Calculations on TaNbAsP (space group Pc) ((010) plane strained biaxially by +0.8%) with DFT (PBE) yield an average volume per atom of 17 Å³/atom.
Calculations on ScLuAl2O6 (space group Pmma) with PET-OMAD-S (machine-learned potential) yield an average volume per atom of 10 Å³/atom.
Calculations on PtCu3 (space group Pm-3m) with PW91 yield an average volume per atom of 13 Å³/atom.
Calculations on ordered Cu2Sb0.5As0.5 (space group P4mm) ((001) plane strained biaxially by +0.75%) with PET-MAD-S 1.6 (machine-learned potential) yield an average volume per atom of 15 Å³/atom.
Calculations on cadmium monosulfide (space group P63/mmc) with DFT (PBE) yield an average volume per atom of 21 Å³/atom. As measured, CdS (F-43m) has a volume of 24.81 Å³/atom (diffraction).
Calculations on Co7Fe3 (space group P3m1) with DFT (PBE) yield an average volume per atom of 11 Å³/atom.
With r²SCAN+rVV10, we obtain for rock-salt muriate of potash an average volume per atom of 30 Å³/atom. Experiment gives it a volume of 31.08 Å³/atom (298 K, diffraction).
Calculations on famatinite-type Cu3AsSe4 with DFT (PBE) yield an average volume per atom of 22 Å³/atom.
Calculations on PbCdSSe (space group R3m) with revPBE+D3(BJ) yield an average volume per atom of 24 Å³/atom.
Calculations on Ti2IrPdSi4 (space group Pm) with DFT (PBE) yield an average volume per atom of 15 Å³/atom.
Calculations on PbZnS2 (space group P-4m2) with BLYP yield an average volume per atom of 29 Å³/atom.
Calculations on ScRh6C2Se2 (space group Pm) (+3% biaxial strain in the (010) plane) with DFT (PBEsol) yield an average volume per atom of 14 Å³/atom.